| Crystal | Symmetry | System | Functional | Remark | Result | lab value |
|---|---|---|---|---|---|---|
| SnBr4 | P21/c | at 2 GPa | r2SCAN+D3(BJ) | - | mean atomic volume 31.1 Å^3/atom | SnBr4 (P21/c) at ambient pressure: volume 38.96 Å³/atom (diffraction) |
| Al₂CoNi | Cm | - | DFT (PBEsol) | - | theoretical density 6.024 g/cm^3; average distance from each atom to its closest neighbor 2.440 Å; a-axis lattice constant 8.773 Å; lattice parameter b 2.762 Å; lattice constant c 4.085 Å; lattice angle β of the conventional cell 107.1 deg | - |
| MoNi | P4/mmm | biaxial ε∥ = -0.8%, (001) plane | MACE-MPA-0 (machine-learned potential) | - | lowest optical phonon frequency at Γ (imaginary shown as negative) 100.6 1/cm | - |
| AgAuMgSn | F4̄3m | under 3 GPa pressure | rev-vdW-DF2 | - | calculated band gap Eg 0.00 eV | - |
| Sn4S4Se3Te | P3m1 | +1% uniaxial strain along [11-20] | PBE+D3(BJ) | - | mean atomic volume 24.7 Å^3/atom | - |
| M-type LuO₄Ta | - | - | DFT (PBE) | doubtful | total-energy difference E − E_P4̄m2 -175.7 meV per atom | - |
| CSi₁₁ | Pm | biaxial ε∥ = -0.5%, (001) plane | r2SCAN meta-GGA | - | maximum first-shell bond length around silicon 2.435 Å; strain perpendicular to the (001) plane 0.204 % | - |
| AlN₂Y | R3̄m | - | DFT (PBEsol) | - | effective mass of electrons 0.31 m_e | - |
| NSc | P6₃mc | same cell size and shape as InN | DFT (PBE) | - | K0 91 GPa | NSc (Fm-3m): bulk modulus 221 GPa (powder, synchrotron XRD in a diamond anvil cell to 53.9 GPa) |
| HfS₄V | I4̄m2 | under 5 GPa pressure | BLYP | - | net magnetic moment μ 0.12 μ_B/atom | - |
| Fe₃Ni₅Pt₂ | C2/m | - | DFT-LDA | - | calculated band gap Eg 0.00 eV | - |
| Cl₂Zn | - | sheet, ε_biax = -2% in plane | HSE06@PBE | - | CBM depth below vacuum 2.77 eV | - |
| Co | Fm-3m | - | DFT (PBEsol) | - | electronic DOS in a window of about ±0.2 eV centered on the Fermi energy 1.140 states/eV per atom; mean Fermi speed 3.758 10⁵ m/s; spin polarization near the Fermi level -73.03 %; GH 116.9 GPa; Young's modulus E in the Hill approximation 302.2 GPa; C11 333.9 GPa | Young's modulus 199.7 GPa (β (fcc), 298 K), C11 225 GPa (298 K); Co (P63/mmc): shear modulus 76.532 GPa |
| BaZr3O6 | R32 | at 15 GPa | DFT (PBEsol) | - | calculated band gap Eg 0.00 eV | - |
| 2H-Se₂W | P6₃/mmc | biaxial ε∥ = +1%, (0001) plane | HSE06 hybrid DFT | - | calculated band gap Eg 1.31 eV | unstrained Se2W (P63/mmc): band gap 1.2 eV (indirect) |
| rocksalt HfN | Fm3̄m | ε_[001] = -3%, uniaxial | DFT (PBE) | - | mean atomic volume 11.4 Å^3/atom | unstrained HfN (Fm-3m): volume 11.53 Å³/atom (diffraction) |